Computed values

DFT (PBE) gives the (100) face of O2Ti(B) [#12] (11.8 Å thick film) a surface energy per unit area of 0.68 J m-2. Experiment gives TiO2 (rutile, P42/mnm) a mean surface energy of 2.2 J/m² (surface enthalpy).
DFT (PBEsol) gives SnSi3C4 [Amm2] an a of 3.199 angstrom, a b of 6.418 angstrom and a cell parameter along the c axis of 9.073 angstrom.
DFT (PBE) gives the (010) pyrite-type PdSe2 surface (9.4 Å thick film) a vacuum work function of 4.85 eV. In experiments on PdSe2 (puckered pentagonal layered, Pbca), the work function is 4.88 eV (film, 20 layers, Kelvin probe force microscopy).
DFT-LDA predicts that the (001) AlCo surface [#12] (15.5 Å thick film) has a magnetic moment of 0.12 μ_B/atom.
DFT (PBE) gives cubic BaO3Zr a low-frequency dielectric constant of 76.2. In the lab, it shows a static permittivity of 43 (ceramic, at 1 MHz).
r²SCAN+D3(BJ) gives a two-dimensional (2D) nanosheet of AsO4Sb [#11] (N = 2 layers) a conduction band minimum below the vacuum level of 2.78 eV.
HSE06@PBE gives a two-dimensional (2D) nanosheet of Mo2S3Se [#11] (1L) a calculated E_gap of 2.28 eV. Experiment gives Mo2S3Se (alloy, P63/mmc) an optical gap of 1.79 eV (1 layer, photoluminescence).
DFT-LDA predicts that neutral Ge_Si (site 1 of 2) in GeO8Si3 [#5] (24 atoms per supercell) has an average outward movement of the atoms coordinating the defect site of 0.117 angstrom and a displacement d_max of the most displaced host atom of 0.146 angstrom.
rev-vdW-DF2 gives SeTeW [#186] an atomic volume of 23.0 Å³ per atom.
DFT-LDA predicts that the (11-20) surface of In2GaAs3 [P3m1] (6.3 Å film) has a conduction band minimum below the vacuum level of 4.71 eV.
DFT (PBEsol) predicts that Ni_Co in CoFe [#164] (5.56% Ni-doped, under +1.5% (0001) epitaxial strain) (remark: not the ground state; doubtful) has an a of 2.485 angstrom and an avg. dopant–NN distance (12 neighbors) of 2.458 angstrom.
DFT (PBEsol) gives the (10-10) surface of W2Ni3Si [P63/mmc] (12.3 Å film) a near-Fermi-level density of states (DOS, window half-width ≈ 0.2 eV) of 1.127 states/eV per atom.